Simulation summary

A zinc dopant on a lithium site in LiTlSSe [I212121, #24] (10% Zn-doped) was studied in r2SCAN meta-GGA, where its computed widest gap near the Fermi level equals 1.159 eV and its computed gap between filled and empty levels equals 0.000 eV. K3Cu3P2 [R-3m] was studied in HSE06 hybrid DFT, where its computed widest gap near the Fermi level equals 2.109 eV and its computed gap between filled and empty levels equals 2.109 eV. Within HSEsol, Hf substituting for Lu in KLi2LuSb2 [P-3m1] (1 in 4) is found to have a computed widest gap near the Fermi level of 0.483 eV, a computed gap between filled and empty levels of 0.000 eV, a net spin moment of the cell of 1 μB and a largest spin moment on one atom of 0.450 μB. Neutral oxygen in an interstitial position in germanium carbide (GeC) [P2/m, #10] (32-site supercell) was studied in mBEEF, where its computed widest gap near the Fermi level equals 0.323 eV and its computed gap between filled and empty levels equals 0.323 eV. Ba2ZnAsSb [P21/m, #11] was studied in DFT (PBEsol), where its computed widest gap near the Fermi level equals 0.224 eV and its computed gap between filled and empty levels equals 0.224 eV. A chlorine dopant on an oxygen site (site 1 of 3) in NaPb2O6I [P21/c, #14] (substituted fraction x = 1/24) was studied in DD-RSH-CAM, where its computed widest gap near the Fermi level equals 2.841 eV, its computed gap between filled and empty levels equals 2.841 eV, its net spin moment of the cell equals 1 μB and its largest spin moment on one atom equals 0.198 μB. Within DFT (PBEsol), silicon (Si) [P2221, #17] is found to have a computed widest gap near the Fermi level of 0.799 eV and a computed gap between filled and empty levels of 0.799 eV. When Si (diamond cubic, Fd-3m) is measured, the band gap is 1.1 eV. Within r2SCAN meta-GGA, P substituting for S in BaIn2S2Se2 [Cccm] (1 in 8) (remark: doubtful) is found to have a computed widest gap near the Fermi level of 1.420 eV. A neutral tellurium vacancy defect (site 6 of 6) in ordered Cd0.25Zn0.75S0.25Te0.75 [Pm, #6] (32-site supercell) was studied in r2SCAN+D3(BJ), where its computed widest gap near the Fermi level equals 1.378 eV and its computed gap between filled and empty levels equals 1.378 eV. Within r2SCAN meta-GGA, a nickel dopant on a cobalt site in Cr2CoGaO6 [R3, #146] (14.3% Ni-doped) (remark: doubtful) is found to have a computed widest gap near the Fermi level of 0.759 eV. A neutral chlorine vacancy defect in a sheet of Cu2MoCl6 (36-site supercell) was studied in HISS, where its computed widest gap near the Fermi level equals 0.912 eV, its computed gap between filled and empty levels equals 0.865 eV, its net spin moment of the cell equals 9 μB and its largest spin moment on one atom equals 2.190 μB. O substituting for S (next to 6 Sr) in Sr4PbS5 [I4/mmm] (1 in 25) was studied in DFT (PBEsol), where its computed widest gap near the Fermi level equals 1.277 eV and its computed gap between filled and empty levels equals 1.277 eV. An iron dopant on a silicon site in ordered MgGe0.5Si0.5N2 [Pmn21, #31] (substituted fraction x = 1/4) was studied in DFT (PBEsol) (remark: doubtful), where its computed widest gap near the Fermi level equals 0.500 eV. Within DD-RSH-CAM, a selenium dopant on a sulfur site in RbTlS2O8 [R32, #155] (substituted fraction x = 1/8) is found to have a computed widest gap near the Fermi level of 6.207 eV and a computed gap between filled and empty levels of 6.207 eV. Within DD-RSH-CAM, a neutral germanium vacancy defect in Cs2GeI4 [I4/mmm, #139] (35-site supercell) (remark: doubtful: the run may have ended in a false, metastable or unconverged electronic or spin state) is found to have a computed widest gap near the Fermi level of 2.228 eV, a net spin moment of the cell of 2 μB and a largest spin moment on one atom of 0.158 μB. A zirconium dopant on an aluminum site (site 2 of 2) in monocalcium aluminate (CaAl2O4) [P21/m, #11] (substituted fraction x = 1/8) was studied in HSE06 hybrid DFT, where its computed widest gap near the Fermi level equals 4.958 eV, its computed gap between filled and empty levels equals 1.166 eV and its net spin moment of the cell equals 1 μB.